Calculated properties

Q: What does r2SCAN give for monoclinic Sm$_{4}$Mg$_{3}$Co$_{2}$ (No. 10)?
A: The free-carrier plasma frequency is 1.96 eV, the √⟨v_F²⟩ is 2.23 ×10⁵ m/s, the ρ$_{0}$ × λ is 31.3 ×10⁻¹⁶ Ω m², the lowest plasma frequency ω$_{p}$ is 1.77 eV, the maximum plasma frequency is 2.21 eV and the best-axis ρλ is 27.4 ×10⁻¹⁶ Ω m².

Task: estimate the r2SCAN shifted to the HSE06 gap result for La4Ga2O9 (P21/c).
Answer: n (λ = 589 nm, E at 35° to c) 1.91, refractive index at 589 nm in a direction 54° from the a axis 1.92 and refractive index n$_{b}$ at 589 nm 1.92

Task: estimate the r2SCAN result for orthorhombic Hf$_{2}$TiNiIr$_{2}$Al$_{3}$ (No. 38).
Answer: number of 5d electrons per iridium atom in filled states 7.9, E$_{F}$-referenced center of mass of the occupied Ir 5d partial DOS -3.38 eV, number of 3p electrons per aluminum atom in filled states 2.4 and E$_{F}$-referenced center of mass of the occupied Al 3p partial DOS -3.26 eV

Task: estimate the r2SCAN result for YTi6Ge4 (R-3m).
Answer: number of 4p electrons per germanium atom in filled states 3.2 and E$_{F}$-referenced center of mass of the occupied Ge 4p partial DOS -2.87 eV

Task: estimate the HSE06 result for monoclinic Tl$_{2}$Mn$_{2}$VTe$_{6}$ (No. 12).
Answer: theoretical band gap 0.00 eV

Q: What does r2SCAN give for orthorhombic Sr$_{6}$PdZn$_{5}$ (No. 65)?
A: The ρλ product along the least favorable axis is 20.0 ×10⁻¹⁶ Ω m².

Q: What does r2SCAN give for La3Rh (Cmcm)?
A: The net magnetization is 0.06 μ_B/atom.

Q: What does r2SCAN give for monoclinic La$_{2}$MgPtO$_{6}$ (No. 14)?
A: The number of 2p electrons per oxygen atom in filled states is 4.9 and the oxygen 2p band centre (filled states only, valence band top at zero) is -2.96 eV.

Experiment gives BaFe2Se3 (Pnma) a Néel temperature of 254.6 K (roughly, by neutron diffraction, on a powder) and a highest magnon energy of 198 meV (the centre of the highest band, at 5 K, by inelastic neutron scattering, on a powder).
Q: What does r2SCAN give for monoclinic BaFe$_{2}$Se$_{3}$ (No. 6)?
A: The T$_{N}$ is 476 K, the magnetic ordering temperature in the mean-field approximation is 1390 K, the Weiss temperature is 210 K, the spin wave (SW) bandwidth W$_{SW}$ is 319 meV, the highest magnon speed is 43 km s⁻¹ and the minimum magnon velocity v$_{min}$ is 12 km s⁻¹.

Task: estimate the r2SCAN+rVV10 shifted to the HSE06 gap result for SiP (P-3m1).
Answer: theoretical absorption onset relative to the band gap 1.61 eV, absorption threshold for vertical transitions at α = 10 μm⁻¹ 2.91 eV, direct absorption coefficient at 589 nm 0.00 per μm and ideal solar cell efficiency for a 0.5 μm thick absorber with direct absorption only 2.7 %

Task: estimate the r2SCAN+rVV10 shifted to the HSE06 gap result for monoclinic C$_{8}$H$_{6}$AgNO$_{2}$ (No. 14).
Answer: n (λ = 589 nm, E at 4° to c) 1.67, 589 nm index of refraction with vibration direction approximately normal to (100) 1.96 and refractive index n$_{b}$ at 589 nm 2.28

Q: What does r2SCAN give for monoclinic V$_{6}$Mo$_{3}$Cr (No. 11)?
A: The average atomic basin volume of vanadium from Bader analysis is 11.6 Å3, the average atomic basin volume of molybdenum from Bader analysis is 18.2 Å3 and the average atomic basin volume of chromium from Bader analysis is 14.4 Å3.

Q: What does r2SCAN give for rhombohedral Mg$_{2}$ZrCu$_{9}$ (No. 166)?
A: The V/N is 13.8 Å^3/atom.

Q: What does r2SCAN give for orthorhombic W$_{3}$MnB$_{4}$ (No. 25)?
A: The theoretical SOC-corrected band gap is 0.00 eV.

Task: estimate the r2SCAN result for monoclinic Co$_{2}$Ni$_{5}$Rh$_{4}$ (No. 12).
Answer: principal component of the electric field gradient at the cobalt site 2.00 ×10²¹ V/m², η of the EFG at Co 0.42, absolute value of eQV_zz/h at the cobalt nucleus 20.3 MHz and highest nuclear quadrupole resonance frequency of cobalt 4.27 MHz

Q: What does r2SCAN give for orthorhombic Sc$_{6}$RhPd$_{5}$ (No. 65)?
A: The 3d-projected local density of states at the Fermi level per eV per scandium atom is 0.61, the 4d-projected local density of states at the Fermi level per eV per rhodium atom is 0.35 and the 4d-projected local density of states at the Fermi level per eV per palladium atom is 0.20.